According to DFT (LDA), osmium (No. 194) has a longitudinal sound velocity of 6.03 km/s, a shear wave velocity of 3.54 km/s and a characteristic Debye temperature Θ of 489 K. Experiment gives it a longitudinal speed of sound of 5750 m/s (polycrystal, 293 K), a transverse speed of sound of 3340 m/s, or 3.34 km/s (hcp) and a Debye temperature of 467 K (compiled low-temperature limit).
At the DFT-PBE level, EuKGeS4 (No. 4) (remark: without LO-TO splitting) shows a top zone-centre optical mode of 388 cm^-1.
At the BLYP level, xenotime thulium phosphate shows a cell volume per atom of 12.1 Å^3/atom. As measured, it has a volume of 11.62 Å³/atom (diffraction).
At the DFT-PBEsol level, alpha-Ti (P63/mmc) shows a cell volume per atom of 16.7 Å^3/atom. When it is measured, the volume is 17.66 Å³/atom (diffraction).
According to DFT (r2SCAN), β-selenium tetrachloride has a cell volume per atom of 28.8 Å^3/atom. Measurements on it find a volume of 27.18 Å³/atom (diffraction).
At the PBEsol+U, on the crystal relaxed again in that, with a U of 2.8 eV on Cr level, zincochromite (zinc chromite) (remark: the highest polar mode's) shows a frequency of the q = 0 transverse optical mode of 601 cm^-1.
According to optB88-vdW, HoN (Fm-3m) has a cell volume per atom of 14.4 Å^3/atom. When it is measured, the volume is 14.47 Å³/atom (diffraction).
At the r2SCANh level, Ag2Gd (No. 139) shows a ΔE_f of -0.24 eV per atom.
At the r2SCANh level, dhcp lanthanum (No. 194) shows a polycrystalline shear modulus G of 12.3 GPa, an E (polycrystalline average) of 31.4 GPa, a polycrystalline Poisson's ratio ν of 0.277, an elastic constant C11 of 42.5 GPa, an elastic constant C12 of 18.8 GPa and an elastic constant C13 of 11.4 GPa. Experiment gives La (P63/mmc) a shear modulus of 14.9 GPa (dhcp), a Young's modulus of 38 GPa (dhcp) and a Poisson's ratio of 0.288 (derived from other measured elastic data).
At the optB86b-vdW level, omega-tungsten diboride shows a polycrystalline shear modulus G of 222 GPa, an E (polycrystalline average) of 543 GPa, a polycrystalline Poisson's ratio ν of 0.222, an elastic constant C11 of 595 GPa, an elastic constant C12 of 149 GPa and an elastic constant C13 of 194 GPa.
At the r2SCAN0 level, portlandite (calcium hydroxide) shows a highest zone-center phonon frequency with LO-TO splitting of 3937 cm^-1.
At the r2SCAN0 level, chalcopyrite cadmium tin phosphide (No. 122) shows an ε(0) of 11.5. Experimentally, it has a static permittivity of 11.8 (chalcopyrite).
At the hybrid DFT (HSE06) level, Co3O4 (Fd-3m) shows an a-axis length of 8.055 Å. When it is measured, a = 8.09 Å (H1_1 (spinel type), diffraction).
At the PBE0 level, orthorhombic SiSe2 (Ibam) shows an a-axis length of 6.523 Å, a b-axis lattice constant of 11.157 Å and a length of lattice vector c of 5.889 Å. In the lab, it shows a = 6.003 Å (quoted from Pearson's Handbook, on the paper's own axes).
At the vdW-DF2 level, monoclinic germanium phosphide (No. 12) shows a ΔE_f of -0.01 eV per atom. Measurements on it find a formation enthalpy of -24.3 kJ/mol (give or take 0.016, relative to white phosphorus, at 298 K, from the dissociation pressure).
At the RPBE level, Ba2BiFeS5 (Pnma) shows a longitudinal sound velocity of 3.14 km/s, a shear wave velocity of 1.83 km/s and a characteristic Debye temperature Θ of 195 K.